Computed values

Al3Pd4Zr [No. 166] was studied in PET-OMat-S (machine-learned potential), where its lowest optical phonon at the zone centre (negative if imaginary) equals 74.82 cm⁻¹.
A neutral Au interstitial in ScAuO3 [Cmmm] (30-atom cell, from the pure elements) was studied in r2SCAN+D3(BJ), where its formation energy equals 3.76 eV.
α-tungsten monoboride [No. 141] was studied in r2SCAN+SOC, where its density of states within about 0.2 eV of the Fermi level equals 0.284 states/eV per atom.
Within GGA-PBEsol, iron [No. 225] is found to have a volume of 9.8 Å³/atom. Measurements on Fe (Im-3m) find a volume of 11.76 Å³/atom (298 K, diffraction).
Within GW (G₀W₀@r2SCAN), nitrogen on the oxygen site (NO) (site 4 of 4) in Hf2PbSrO6 [No. 38] (on 1 of 18 sublattice sites) is found to have a theoretical gap between filled and empty levels of 2.155 eV.
A 2D form of Ge3Te4 [No. 166] (1 layer thick) was studied in HSE, where its theoretical band gap equals 0.00 eV.
Bi2InAlSc8N4 [No. 44] was studied in PET-OMAD-S (machine-learned potential), where its volume equals 16.7 Å³/atom.
TiPt4Pd3Si8 [Pm] was studied in r²SCAN, where its density of states within about 0.4 eV of the Fermi level equals 0.352 states/eV per atom.
Within HSE, the (110) surface of TlSr [No. 221] (film 14.2 angstroms in thickness) (remark: doubtful: it includes the strain energy of another functional's geometry) is found to have a surface energy of 0.53 J/m2.
Within r²SCAN, the (100) surface of CuAuSrGe2 [No. 119] (film 10.9 angstroms in thickness) is found to have a surface energy of 0.96 J/m2.
Nickel on the carbon site (NiC) in Si2CN4 [No. 41] (Ni doping level: 12.5%) was studied in HISS, where its theoretical widest gap near the Fermi level equals 3.242 eV and its theoretical gap between filled and empty levels equals 3.199 eV.
Al3NiFe4 [No. 65] was studied in HSE, where its density of states within about 0.4 eV of the Fermi level equals 0.301 states/eV per atom, its spin polarisation near the Fermi level equals -15.61 % and its largest spin moment on one atom equals 2.688 μB.
Within r2SCAN+SOC, the (100) surface of InCo2Nb2 [No. 127] (film 3.5 angstroms in thickness) is found to have a net magnetic moment of 0.69 μB/atom.
Within rev-vdW-DF2, arsenic on the tellurium site (AsTe) (site 3 of 4) in Cd2SeTe [No. 8] (As doping level: 12.5%) is found to have a theoretical gap between filled and empty levels of 0.000 eV.
Neutral scandium on the yttrium site (ScY) (site 4 of 4) in AlScY6N8 [No. 10] (32-atom supercell, referenced to the pure elements) was studied in r2SCAN+D3(BJ), where its formation energy equals -0.15 eV.
A neutral Y-on-Ca antisite (8-fold site) in Ca3YPt4 [I4/mmm] (32-atom cell, from the pure elements) was studied in BEEF-vdW (remark: doubtful: it includes the strain energy of another functional's geometry), where its formation energy equals -0.87 eV.
A neutral native silicon interstitial (Si_i) in Ge3Si2 [No. 119] (30-atom supercell, Si-rich conditions) was studied in PET-OMat-S (machine-learned potential), where its formation energy equals 3.31 eV.
Within HSE, substitutional sulfur (SB) (7-fold site) in alpha-boron (S doping level: 8.33%) is found to have a theoretical widest gap near the Fermi level of 0.481 eV, a theoretical gap between filled and empty levels of 0.470 eV, a net spin moment of the cell of 1 μB and a largest spin moment on one atom of 0.311 μB. Measurements on undoped B (β-B, R-3m) find a band gap of 1.5 eV.
Tellurium on the sulfur site (TeS) (site 4 of 6) in Sn2S3Se [No. 156] (on 1 of 18 sublattice sites) was studied in PBE0@PBE, where its theoretical widest gap near the Fermi level equals 2.054 eV and its theoretical gap between filled and empty levels equals 2.054 eV.
Within HSE, the (010) surface of NbV2C [Cmcm] (13.2 Å film) is found to have a work function of 3.88 eV.
The (100) surface of Cs2HfCl4Br2 [C2/m] (6.4 Å film) was studied in TM, where its ionization energy equals 6.01 eV.
Within GGA-PBEsol, Ir2YO6 [No. 162] (remark: not the ground state; without LO-TO splitting) is found to have a highest zone-center phonon frequency of 669 cm-1.
Within RPA@r2SCAN, Al2SiSe [No. 122] is found to have a formation energy of -0.45 eV/atom.
Within HSE12, a (001)-oriented film of PbLiCsSe2 (thickness t ≈ 10 Å (ordered-cell indices), K substitution at the outermost Cs sites) is found to have a theoretical smallest direct gap of 2.553 eV.
A neutral Mg interstitial in Mg2Zr4CN [P-3m1] (32-atom cell, from the pure elements) was studied in r²SCAN, where its formation energy equals 1.31 eV.
Within HISS, the (100) surface of TlHBr2 [No. 140] (film 14.7 angstroms in thickness) is found to have an ionization energy of 6.90 eV.
The (10-10) surface of Sn2Pd6Si [No. 189] (film 12.0 angstroms in thickness) was studied in HSE (remark: doubtful: it includes the strain energy of another functional's geometry), where its surface energy equals 1.33 J/m2.
Within SevenNet-l3i5 (machine-learned potential), the (110) surface of Co2Ir3W [No. 12] (film 7.6 angstroms in thickness) is found to have a surface energy of 3.07 J/m2.
Au2In [I4/mcm] was studied in r²SCAN, where its density of states within about 0.2 eV of the Fermi level equals 0.268 states/eV per atom.
Nitrogen on the oxygen site (NO) (6-fold site) in RuSrBa2O6 [No. 87] (on 1 of 24 sublattice sites) was studied in HSE (remark: not the ground state), where its density of states within about 0.4 eV of the Fermi level equals 0.020 states/eV per atom, its net spin moment of the cell equals 7 μB and its largest spin moment on one atom equals 1.183 μB.
Within HSE, Y8Si3Ge5O28 [No. 1] is found to have a shear modulus (Hill average) of 65.01 GPa, a Young's modulus (Hill average) of 170.2 GPa, an energy of mixing from Y2Ge2O7 and Y2Si2O7 in the P43212 structure of 1.747 meV/atom, a Poisson's ratio (Hill average) of 0.309, a longitudinal speed of sound in a polycrystal of 7.031 km/s and a transverse speed of sound in a polycrystal of 3.693 km/s.
Within PET-OMat-S (machine-learned potential), the (110) surface of Ga2Cu4LaCa2 [No. 12] (film 7.8 angstroms in thickness) is found to have a surface energy of 0.94 J/m2.